According to rigid-ion Morse (force field), Sr6ZrO8 (Fm-3m) has a longitudinal wave speed cL in a polycrystal of 5.176 km s⁻¹, a polycrystalline transverse sound velocity of 2.945 km s⁻¹ and a Debye temperature ΘD from the average sound velocity of 373.9 K. At the rVV10 level, Tl2ICl (Amm2) (ε_biax = +1% in the (001) plane, all other strains zero) shows a calculated lowest direct band-gap energy E_dir of 1.516 eV. According to r2SCAN, V6Mo3Ti2Cr (Immm) has a density of 7.229 g cm⁻³, a mean nearest-neighbour (NN) spacing of 2.580 Å, a unit-cell parameter a of 4.303 Å, a lattice parameter b of 6.136 Å, a unit-cell parameter c of 12.90 Å and a mean Cr–neighbor distance (8 nearest neighbors) of 2.559 Å. At the WC level, NaAgPbCdCl6 (R3) (remark: doubtful: it includes the strain energy of another functional's geometry) shows a mixing energy relative to Na2PbCdCl6 and Ag2PbCdCl6 in the R3 structure of 0.489 meV/atom. According to PBEsol, PtTe2 (platinum ditelluride) (Fd-3m) (remark: without LO-TO splitting) has a highest optical phonon frequency at Γ of 179 cm^-1. According to r2SCAN, ZrTi3P2Se4 (Pm) (remark: doubtful: it includes the strain energy of another functional's geometry) has an E_form of -1.34 eV atom⁻¹. According to rVV10, BaSn2I6 (R-3m) has a bulk modulus K of 16 GPa. According to PBEsol, Ti2O3 (Immm) has a density of electronic states g(E) within roughly 0.2 eV on either side of the Fermi level of 0.475 states/eV per atom, a directionally averaged bare plasma frequency of 4.825 eV and a direction-averaged ρλ of 9.809 10⁻¹⁶ Ω m². According to optB88-vdW, Cd3HgS2Se2 (R3m) (+3% biaxial strain in the (10-10) plane, other dimensions held) has an elastic strain energy of 16.53 meV/atom and an average in-plane normal stress (+ tensile, − compressive) of 2.898 GPa. According to r2SCAN, LiSc2TaO6 (R3) (remark: doubtful) has a hole conductivity effective mass (directional harmonic mean) of 3.379 mₑ. According to PBEsol, YAlO2S (P4mm) has a V/N of 14.4 Å^3/atom. According to PBEsol, NiSnSb (F-43m) (remark: without LO-TO splitting) has a highest optical phonon frequency at Γ of 143 cm^-1. At the rSCAN level, Mg2Si (Fm-3m) (+3% biaxial strain in the (110) plane) shows a V/N of 22.1 Å^3/atom. In the lab, unstrained Mg2Si (Fm-3m) shows a volume of 21.22 Å³/atom (diffraction). At the TM level, RhPd5 (P4/mmm) (-2% biaxial strain in the (100) plane) shows a density of electronic states g(E) within roughly 0.2 eV on either side of the Fermi level of 1.907 states/eV per atom, an elastic strain energy of 11.48 meV/atom and an average in-plane normal stress (+ tensile, − compressive) of -6.159 GPa. According to r2SCAN, In7N2P4As (R3m) has a density of 5.303 g cm⁻³, a mean nearest-neighbour (NN) spacing of 2.398 Å, a unit-cell parameter a of 4.014 Å, a unit-cell parameter c of 69.38 Å and an average distance from the In site to its first coordination shell of 2.460 Å. At the r2SCAN+D3(BJ)-ATM level, Na7BiO6 (R3) shows a lowest zone-center optical phonon frequency (negative if imaginary) of 85.42 cm^-1, a mean electronic dielectric constant ε∞ of 3.204 and a direction-averaged n(0) of 1.790. According to LDA (VWN), 1T-NbTe2 (P-3m1) (at 0.5 GPa) has a density of electronic states g(E) within roughly 0.2 eV on either side of the Fermi level of 0.684 states/eV per atom and a Fermi-surface average of vF of 4.284 10⁵ m/s. At the PBEsol level, Ti3W2Zn (Cmmm) shows a density of electronic states g(E) within roughly 0.2 eV on either side of the Fermi level of 0.959 states/eV per atom, a GH of 60.63 GPa, a Young's modulus E in the Hill approximation of 162.5 GPa, a directionally averaged bare plasma frequency of 4.946 eV, a direction-averaged ρλ of 8.284 10⁻¹⁶ Ω m² and a Poisson's ratio νH in the Hill approximation of 0.340. At the optPBE-vdW level, YSc2InN4 (Pmm2) (biaxial ε∥ = +2%, (010) plane) shows a calculated energy band gap of 0.68 eV. According to r2SCAN, Mg2HfTiN4 (P2/m) has an E_form of -1.67 eV atom⁻¹. At the GAM level, Mg2TeO5 (Cmcm) shows a V/N of 12.5 Å^3/atom. At the PBEsol level, RbAuSeS2 (C2/c) shows a Debye temperature ΘD from the average sound velocity of 133.2 K. At the HSE12+SOC level, InGaS3 (Cmc21) (ε_biax = +1.5% in the (010) plane, all other strains zero) shows a calculated energy band gap of 2.91 eV. In experiments on unstrained InGaS3 (P61), the band gap is 2.73 eV (imaging spectroscopic ellipsometry). According to HSE03, Sc2O (P4/nmm) has a calculated energy band gap of 0.00 eV. According to PET-OMat-S+D3(BJ) (machine-learned potential), GaAl2N3 (I-4m2) has a V/N of 10.8 Å^3/atom. At the LDA level, IrAu2 (I4/mmm) shows a magnetization M of 0.00 Bohr magnetons per atom. According to SG4, Mg2Cd2Se3Te (Pm) has a calculated lowest direct band-gap energy E_dir of 1.055 eV. At the MACE-MPA-0 (machine-learned potential) level, RhGeO4 (Cmmm) (remark: without LO-TO splitting) shows a highest optical phonon frequency at Γ of 679 cm^-1. At the PET-OMat-S (machine-learned potential) level, Zr2PdN (R-3m) shows a GH of 47.11 GPa, a Young's modulus E in the Hill approximation of 128.2 GPa, a single-crystal elastic constant C11 of 237.7 GPa, a single-crystal elastic constant C12 of 91.86 GPa, a single-crystal elastic constant C13 of 115.5 GPa and a single-crystal elastic constant C33 of 260.4 GPa. According to r2SCAN, NaNb3O8 (sodium triniobate) (C2/c) has a mean Na–neighbor distance (6 nearest neighbors) of 2.375 Å. According to r2SCAN, VMoF6 (R-3) (uniaxially strained by +2.25% along [11-20], zero transverse strain) has a magnetization M of 0.62 Bohr magnetons per atom. According to PBEsol, Ti2RhCuAl2 (P-6m2) has an in-plane ρ0 × λ (⊥ c) of 23.24 10⁻¹⁶ Ω m², an out-of-plane (c-axis) ρλ product of 5.185 10⁻¹⁶ Ω m², a Poisson's ratio νH in the Hill approximation of 0.356, a longitudinal wave speed cL in a polycrystal of 5.881 km s⁻¹, a polycrystalline transverse sound velocity of 2.782 km s⁻¹ and a Debye temperature ΘD from the average sound velocity of 383.5 K.